First-principles data

As measured, La2Cu2O5 (Pbam) has a volume of 12.52 Å³/atom (296 K, diffraction). According to MACE-MPA-0 (machine-learned potential), La₂Cu₂O₅ in C2/m, #12 has a V/N of 14.3 Å³ per atom.